formula; space group; case; method; remark; result; observed
monoclinic WNi2; No. 12; -; PET-OMat-S (machine-learned potential); -; frequency of the lowest Γ-point optical mode (negative values denote imaginary frequencies) 127.5 cm^-1; -
rhombohedral SrHgS2O8; No. 148; -; SevenNet-l3i5 (machine-learned potential); -; frequency of the lowest Γ-point optical mode (negative values denote imaginary frequencies) 40.23 cm^-1; -
tetragonal Ru2NiSn; No. 123; -; PBEsol; -; frequency of the lowest Γ-point optical mode (negative values denote imaginary frequencies) 59.32 cm^-1; -
tetragonal SrY4Ag5; No. 123; -; PBEsol; -; frequency of the lowest Γ-point optical mode (negative values denote imaginary frequencies) 35.42 cm^-1; -
tetragonal TiFeBC; No. 129; -; MACE-MPA-0 (machine-learned potential); not the ground state; frequency of the lowest Γ-point optical mode (negative values denote imaginary frequencies) 124.5 cm^-1; -
orthorhombic InGa4P3Sb2; No. 44; -; MACE-MPA-0 (machine-learned potential); -; frequency of the lowest Γ-point optical mode (negative values denote imaginary frequencies) 44.87 cm^-1; -
orthorhombic C2H3P; No. 36; at a pressure of 1.5 GPa; rVV10; -; frequency of the lowest Γ-point optical mode (negative values denote imaginary frequencies) 91.42 cm^-1; -
Mn2IrZn2PtAl2; P-4m2; -; SevenNet-0 (machine-learned potential); doubtful: it relaxed to a cell whose proportions differ from the given one's by over 8%; frequency of the lowest Γ-point optical mode (negative values denote imaginary frequencies) -66.99 cm^-1; -
hexagonal Ni3PdInBi; No. 187; -; PBEsol; -; frequency of the lowest Γ-point optical mode (negative values denote imaginary frequencies) -37.73 cm^-1; -
Ruddlesden-Popper Sr2TiO4; -; under biaxial strain of +1% in the (001) plane; PBEsol; -; "frequency of the lowest Γ-point optical mode (negative values denote imaginary frequencies) 92.08 cm^-1; average high-frequency dielectric constant 5.035; mean long-wavelength refractive index 2.244; birefringence Δn (ne − no) -0.058"; unstrained Sr2TiO4 (I4/mmm): electronic permittivity = 4.5 (powder, infrared reflectivity fit)
trigonal CoAgAl; No. 156; -; PBEsol; -; frequency of the lowest Γ-point optical mode (negative values denote imaginary frequencies) 49.91 cm^-1; -
cubic RhCoAl2; No. 225; -; MACE-MPA-0 (machine-learned potential); -; frequency of the lowest Γ-point optical mode (negative values denote imaginary frequencies) 207.4 cm^-1; -
tetragonal Mg2PdAl; No. 123; -; PBEsol; -; frequency of the lowest Γ-point optical mode (negative values denote imaginary frequencies) 106.5 cm^-1; -
orthorhombic Ta4IrZn3; No. 47; -; r2SCAN; -; frequency of the lowest Γ-point optical mode (negative values denote imaginary frequencies) 91.82 cm^-1; -
ScInGaAlSe6; R3; -; r2SCAN; -; frequency of the lowest Γ-point optical mode (negative values denote imaginary frequencies) 58.15 cm^-1; -
Mn6CoNi3; P4mm; -; MEAM (force field); -; frequency of the lowest Γ-point optical mode (negative values denote imaginary frequencies) 51.72 cm^-1; -
triclinic C9H11NO3; No. 1; -; r2SCAN+D3(BJ); -; frequency of the lowest Γ-point optical mode (negative values denote imaginary frequencies) 75.40 cm^-1; -
CrV2WN4; P-6m2; -; PET-OMat-S (machine-learned potential); -; frequency of the lowest Γ-point optical mode (negative values denote imaginary frequencies) 119.4 cm^-1; -
tetragonal Ba4Ge3O10; No. 139; -; rigid-ion Morse (force field); -; frequency of the lowest Γ-point optical mode (negative values denote imaginary frequencies) 62.17 cm^-1; -
orthorhombic BaZn2Si; No. 63; -; PET-OMat-S (machine-learned potential); -; frequency of the lowest Γ-point optical mode (negative values denote imaginary frequencies) 53.90 cm^-1; -
orthorhombic MnMoPtNi; No. 47; -; MACE-MPA-0 (machine-learned potential); -; frequency of the lowest Γ-point optical mode (negative values denote imaginary frequencies) 103.0 cm^-1; -
trigonal InCdTiCl6; No. 149; -; r2SCAN; -; frequency of the lowest Γ-point optical mode (negative values denote imaginary frequencies) 36.94 cm^-1; -
FePtCu2; I-4m2; -; LDA; -; frequency of the lowest Γ-point optical mode (negative values denote imaginary frequencies) 151.6 cm^-1; -
rhombohedral Sr2LuIn3O8; No. 166; -; PBEsol; -; "frequency of the lowest Γ-point optical mode (negative values denote imaginary frequencies) 84.81 cm^-1; average high-frequency dielectric constant 4.142; mean long-wavelength refractive index 2.035; birefringence Δn (ne − no) 0.001"; -